Crystal & Space group & System & Theory & Remark & Result & measured \\
\hline
Pd3Te2 (palladium telluride) & Cmcm & substitutional platinum impurity at the palladium site (Pt_Pd) (9-fold site), 16.7% Pt doping & r2SCAN-L & - & density of states within about 0.4 eV of the Fermi level 0.531 states/eV per atom & - \\
N2 Ni1 S2 & C2/m & neutral vacant nickel site (Va_Ni), 35 atoms per supercell & r2SCAN & - & calculated gap between filled and empty levels 0.111 eV & - \\
Ba1 Be1 H1 P1 & P3m1 & - & vdW-DF3-opt1 & - & hole mass (harmonic mean over directions) 3.104 m_e & - \\
B2 W0.5Mo0.5 & - & neutral vacant tungsten site (Va_W), 32 atoms per supercell & r2SCAN & - & density of states within about 0.4 eV of the Fermi level 0.520 states/eV per atom & - \\
GaAl4AsSb4 & R3m & - & PBEsol & - & elastic constant C44 26.30 GPa; Poisson's ratio (Hill average) 0.276; Vickers hardness (empirical estimate) 4.378 GPa; longitudinal speed of sound in a polycrystal 4.615 km/s; transverse speed of sound in a polycrystal 2.566 km/s; elastic Debye temperature 280.6 K & - \\
(11-20) intermetallic MoPd2 surface & R-3m & 11.0 Å thin film & BLYP & doubtful: it includes the strain energy of another functional's geometry & surface energy 1.26 J/m2 & - \\
Ni3Cu3S8 (nickel copper sulfide) & R-3m & neutral native nickel interstitial (Ni_i), 28 atoms per supercell & r2SCAN & - & density of states within about 0.4 eV of the Fermi level 0.645 states/eV per atom & - \\
Na3InCl6 (sodium indium chloride) & R-3 & - & HSE06 & - & lattice constant a 7.052 Å; lattice constant c 17.92 Å & - \\
BaZrN2 & I-42d & - & DSH & - & calculated widest gap near the Fermi level 3.362 eV; calculated gap between filled and empty levels 3.362 eV & BaZrN2 (P4/nmm): band gap = 1.97 eV (polycrystal, optical absorption edge) \\
(100) intermetallic NbRu3 surface & I4/mmm & 3.8 Å thin film & SOGGA & doubtful: it includes the strain energy of another functional's geometry & surface energy 3.10 J/m2 & - \\
Mo4 S6 Se4 Ta1 & Cm & - & HISS & - & density of states within about 0.4 eV of the Fermi level 0.156 states/eV per atom & - \\
(10-10) intermetallic Sc3Pd2Zn3 surface & P-62m & 17.9 Å thin film & HSE06 & - & work function 3.29 eV & - \\
ZrCo4Ge6 (zirconium cobalt germanide) & I-42m & (100) surface plane, 9.2 Å thin film & HSE06 & - & work function 4.48 eV & - \\
(11-20) Al1 As1 S1 Zn1 surface & R3m & 9.8 Å thin film & r2SCAN+rVV10 & - & ionization potential 5.83 eV & - \\
(100) chromium diphosphide surface & C2/m & 7.1 Å thin film & LDA & - & work function 4.91 eV & - \\
Sn2Te5 (tin telluride) & C2/m & (010) surface plane, 6.4 Å thin film & PBEsol & - & surface energy 0.33 J/m2 & - \\
(110) intermetallic NbNi surface & P4/mmm & 5.7 Å thin film & r2SCAN & - & surface energy 2.35 J/m2 & - \\
Hf1 S4 Se4 Sn3 & P3m1 & neutral vacant sulfur site (Va_S) (site 1 of 4), 36 atoms per supercell & r2SCAN+D3(BJ) & - & mean outward shift of the defect site's first shell of neighbours 0.338 Å; largest shift of a host atom 0.361 Å & - \\
(010) ordered NiGe0.25Si0.75 surface & Pmn21 & 10.4 Å thin film & HISS & doubtful & density of states within about 0.2 eV of the Fermi level 0.230 states/eV per atom & - \\
Ta4CoSi & P4/mcc & (101) surface, 7.7 Å film & SevenNet-l3i5 (machine-learned potential) & - & surface energy 2.16 J/m2 & - \\
(110) intermetallic Mg5HfAg4 surface & P4/mmm & 8.9 Å thin film & HSE06 & - & work function 3.88 eV & - \\
Bi2 I2 S1 Se1 & - & substitutional chlorine impurity at the iodine site (Cl_I) (site 2 of 2) in a sheet, 1 of 12 replaced & PBEsol & doubtful & ionization potential 6.06 eV & - \\
intermetallic ScAg3Zn2 & P63/mmc & substitutional tungsten impurity at the scandium site (W_Sc), 1 of 6 replaced & r2SCAN+SOC & doubtful: it includes the strain energy of another functional's geometry & substitution energy 3.58 eV & - \\
wurtzite cuprous hydride & - & - & BLYP & - & calculated widest gap near the Fermi level 0.746 eV; calculated gap between filled and empty levels 0.746 eV & - \\
intermetallic ZnGa3Al12 & P4/mmm & neutral vacant aluminum site (Va_Al) (site 2 of 5), relative to the pure elements, supercell of 32 atoms & HSE06 & doubtful: it includes the strain energy of another functional's geometry & formation energy 0.04 eV & - \\
intermetallic MnPt2Ni9 & - & (0001)-oriented film, around 12 Å thick, {111} surface in the parent cubic setting, substitutional Fe on the outermost Ni sites & HSE06 & - & density of states within about 0.2 eV of the Fermi level 0.319 states/eV per atom; spin polarisation near the Fermi level -8.95 %; largest spin moment on one atom 3.896 μB & - \\
Ta2MoSi2 & P4/mbm & (100) surface, 9.8 Å film & PBEsol & - & density of states within about 0.2 eV of the Fermi level 0.488 states/eV per atom & - \\
BaSiSe3 & C2/m & (001) surface, 16.0 Å film & rev-vdW-DF2 & - & calculated smallest direct gap 2.280 eV & - \\
intermetallic TiMo2Al2 & - & (100)-oriented film, thickness ≈ 10 Å, indices referred to the ordered cell, Co substituted for the outermost Al & HSE06 & - & density of states within about 0.2 eV of the Fermi level 0.430 states/eV per atom; spin polarisation near the Fermi level 18.38 %; largest spin moment on one atom 2.058 μB & - \\
(10-10) intermetallic WCo4Al surface & P-3m1 & 4.0 Å thin film & r2SCAN & - & work function 4.49 eV & - \\
S2 Sc2 Te1 & Immm & - & r2SCAN & - & volume 25.2 Å³/atom & - \\
V2W3C2N3 & P3m1 & Mo substituting for W (site 3 of 3), 1 in 12 & PET-OMat-S (machine-learned potential) & - & substitution energy -0.25 eV & - \\